1. KGaSnSe4 in I222: HSE06, corrected for spin-orbit coupling formation energy from the elements -0.82 eV/atom
2. pyrite-type MnSe2, based on the r2SCAN crystal structure: HISS theoretical band-gap energy 2.09 eV
3. pyrophanite (MnTiO3) in R-3: r²SCAN+D4 (remark: with HSE06's ε∞) frequency of the highest optical mode at Γ with LO–TO splitting 774 cm-1
4. CeCu2Si2 in I4/mmm: r²SCAN+rVV10 C33 203 GPa, C44 93.8 GPa, C66 70.7 GPa
5. CaAl2Si2O7(OH)2·H2O in Cmcm: vdW-DF2 unit-cell parameter a 5.950 angstrom, b-axis lattice constant 8.992 angstrom, unit-cell parameter c 13.384 angstrom; vs experiment: a = 5.85, b = 8.79, c = 13.122 Å (295 K, diffraction, on the paper's own axes)
6. α-BeCl2: DFT-LDA formation energy from the elements -1.60 eV/atom; vs experiment: formation enthalpy = -490.8 kJ/mol (orthorhombic, 298 K)
7. cubic perovskite BaTiO3: RPBE unit-cell parameter a 4.055 angstrom; vs experiment: a = 3.98 Å (E2_1 (perovskite type))
8. rock-salt LiBr: optB86b-vdW formation energy from the elements -1.61 eV/atom; vs experiment: formation enthalpy = -350.91 kJ/mol, or -1.8185 eV/atom
9. Sc2Al in P63/mmc: HSE06+D3 spin magnetic moment of Sc 0.25 Bohr magnetons
10. Mo2BC in Cmcm: r2SCAN meta-GGA C33 587 GPa, C44 178 GPa, C66 183 GPa
11. CeIn3 in Pm-3m: optB88-vdW unit-cell parameter a 4.713 angstrom; vs experiment: a = 4.691 Å (diffraction)
12. lacunar spinel AlV4S8 in F-43m: vdW-DF2 unit-cell parameter a 9.970 angstrom; vs experiment: a = 9.688 Å (single crystal, single-crystal X-ray diffraction)
13. orthorhombic NdFeO3: r²SCAN0 (remark: 4f levels left out) theoretical Eg^dir 5.11 eV; vs experiment: optical gap = 2.06 eV (orthorhombic)
14. InSb2Se4Br in C2/m, lattice parameters and atomic positions from r2SCAN+rVV10: G0W0@PBE theoretical Eg^dir 1.68 eV; vs experiment: band gap = 1.35 eV (UV-vis diffuse reflectance)
15. Pb4Ga4GeS12 in P-421c: r2SCAN meta-GGA formation energy from the elements -0.73 eV/atom
16. Mn2ZnAs2 in P-3m1: rVV10 formation energy from the elements 0.09 eV/atom
17. langasite-type Ca3Ga3TaSi2O14: revPBE theoretical band-gap energy 3.89 eV
18. CsLu7Se11 in Cmce, on the r2SCAN+rVV10 structure: G0W0@HSE06 theoretical Eg^dir 3.09 eV
19. Ti2GaN in P63/mmc: DFT-LDA cell volume per atom 12.3 Å³ per atom
20. Co2TiGa in Fm-3m: MACE-MPA-0 (a learned potential that was trained on PBE), at its own relaxed structure and not DFT's formation energy from the elements -0.53 eV/atom; vs experiment: formation enthalpy = -217 kJ/mol (give or take 0.027, at 298 K, by direct synthesis calorimetry)
21. Tl2Cd2(SO4)3 in P213: r2SCAN meta-GGA unit-cell parameter a 10.408 angstrom; vs experiment: a = 10.385 Å (langbeinite)
22. rock-salt SnTe: HSE06+D3 bulk modulus K 51 GPa; vs experiment: bulk modulus = 43.5 GPa (cubic, 300 K)
23. CoP3 in Im-3: r²SCAN+rVV10 unit-cell parameter a 7.675 angstrom; vs experiment: a = 7.707 Å (skutterudite, 298 K)
24. rutile-type RuO2: BLYP cell volume per atom 11.0 Å³ per atom; vs experiment: volume = 10.45 Å³/atom (diffraction)